{"formula": "AlSb", "sg": "F-43m", "case": "+1.6% uniaxial strain along [110]", "xc": "GGA-PBE", "density [g/cm³]": 4.076, "mean distance to the nearest neighbour [Å]": 2.694, "shortest distance from Sb to its first shell of neighbours [Å]": 2.694, "longest distance from Sb to its first shell of neighbours [Å]": 2.707, "mean transverse strain [%]": -0.393, "experimental value": "unstrained AlSb (cubic, F-43m): density 4.26 g/cm³ (298 K)"}
{"formula": "C1 Ge2 Pb3", "sg": "#8", "xc": "GGA-PBEsol", "density [g/cm³]": 8.088, "mean distance to the nearest neighbour [Å]": 2.473, "lattice constant a [Å]": 18.52, "lattice constant b [Å]": 4.169, "lattice constant c [Å]": 8.539, "β of the conventional cell [°]": 104.0}
{"formula": "Au1 In2 Sb2", "sg": "#41", "xc": "GGA-PBEsol", "density [g/cm³]": 9.005, "mean distance to the nearest neighbour [Å]": 2.850, "lattice constant a [Å]": 6.423, "lattice constant b [Å]": 11.79, "lattice constant c [Å]": 6.529, "mean distance from the In site to its 4 nearest neighbours [Å]": 2.953}
{"formula": "hcp Ag", "sg": "P63/mmc", "xc": "GGA-PBEsol", "density [g/cm³]": 10.76, "mean distance to the nearest neighbour [Å]": 2.848, "lattice constant a [Å]": 2.848, "lattice constant c [Å]": 4.737, "shortest distance from Ag to another atom [Å]": 2.848, "experimental value": "a = 2.93, c = 4.79 Å (diffraction); Ag (Fm-3m): density 10.5 g/cm³ (pure)"}